B1WC gives CoBaSe2O8 (R-3) (120° spin-spiral state) a largest spin moment on one atom of 2.685 μB and an energy relative to the parallel start of 1.784 meV per Co atom.
HSEsol predicts that Nb2CoLaO7Br (P4/mmm) ((001) in-plane biaxial strain of -1.5%) has a largest spin moment on one atom of 2.687 μB.
AM05 gives Hg2Mn2MgTe5 (Cm) (moments aligned ferromagnetically) a largest spin moment on one atom of 4.639 μB.
WC gives WNiO4 (P2/c) a largest spin moment on one atom of 1.548 μB. As measured, it has an ordered moment of 2.25 μB (for Ni, by neutron diffraction, on a single crystal).
HSE12s gives TaFeLaBaO6 (Cm) a largest spin moment on one atom of 3.716 μB.
LAK predicts that TaFeNi2O6 (R3) has a largest spin moment on one atom of 4.113 μB.
B1WC predicts that Cs2NaMnH6 (P-3m1) (+3% biaxial strain in the (0001) plane) has a largest spin moment on one atom of 2.107 μB.
HSE06 gives Cu4MnSi2S7 (C2) a largest spin moment on one atom of 4.463 μB.